W<sub>2</sub>PtNi (space group Pmmm, No. 47) was studied in GGA-PBEsol, where its average volume per atom equals 14.1 Å^3/atom.
Within LDA, YSc2N3 (space group P4/mmm) is found to have an average volume per atom of 12.0 Å^3/atom.
Within SevenNet-l3i5 (machine-learned potential), MoSi2-type Hf<sub>2</sub>Cu (space group I4/mmm, No. 139) (-0.8% biaxial strain in the (001) plane) is found to have an average volume per atom of 18.6 Å^3/atom. Experiment gives unstrained Hf2Cu (I4/mmm) a volume of 18.64 Å³/atom (diffraction).
rock-salt PbTe (space group Fm-3m, No. 225) was studied in GFN1-xTB (tight binding), where its average volume per atom equals 30.2 Å^3/atom. As measured, it has a volume of 33.90 Å³/atom (diffraction).
Within GFN1-xTB (tight binding), ordered In<sub>0.4</sub>Ga<sub>0.6</sub>P<sub>0.8</sub>As<sub>0.2</sub> (space group Imm2, No. 44) is found to have an average volume per atom of 23.8 Å^3/atom.
Within GGA-PBE, CaZnW2O8 (space group P2) is found to have an average volume per atom of 12.5 Å^3/atom.
RhPtAl<sub>2</sub> (space group P4/mmm, No. 123) was studied in SevenNet-0 (machine-learned potential) (remark: doubtful: it relaxed to a cell whose proportions differ from the given one's by over 8%), where its average volume per atom equals 14.0 Å^3/atom.
W3MoSe8 (space group Pmm2) (-0.75% biaxial strain in the (010) plane) was studied in GFN1-xTB (tight binding), where its average volume per atom equals 18.8 Å^3/atom.
W<sub>2</sub>O<sub>3</sub>S<sub>3</sub> (space group Cmm2, No. 35) (at 4 GPa) was studied in r²SCAN, where its average volume per atom equals 19.9 Å^3/atom.
A15 V<sub>3</sub>Sn (+1% biaxial strain in the (001) plane) was studied in GGA-PBE, where its average volume per atom equals 15.4 Å^3/atom. When unstrained V3Sn (Pm-3n) is measured, the volume is 15.23 Å³/atom (diffraction).
Within LDA, B2 LaMg is found to have an average volume per atom of 28.8 Å^3/atom. Measurements on it find a volume of 31.17 Å³/atom (diffraction).
GeBiSbSe<sub>4</sub> (space group I-4m2, No. 119) was studied in RPBE, where its average volume per atom equals 29.2 Å^3/atom.
Within SevenNet-l3i5 (machine-learned potential), Ti2MnIr (space group P4/mmm) is found to have an average volume per atom of 14.5 Å^3/atom.
Within r²SCAN, LuAlHfO<sub>5</sub> (space group Amm2, No. 38) (at 6 GPa) is found to have an average volume per atom of 12.5 Å^3/atom.
Within GGA-PBEsol, ordered Ti<sub>0.2</sub>Zr<sub>0.8</sub>N (space group Immm, No. 71) is found to have an average volume per atom of 11.4 Å^3/atom.
Within GFN1-xTB (tight binding), Al<sub>3</sub>P<sub>2</sub>As (space group P3m1, No. 156) is found to have an average volume per atom of 21.5 Å^3/atom.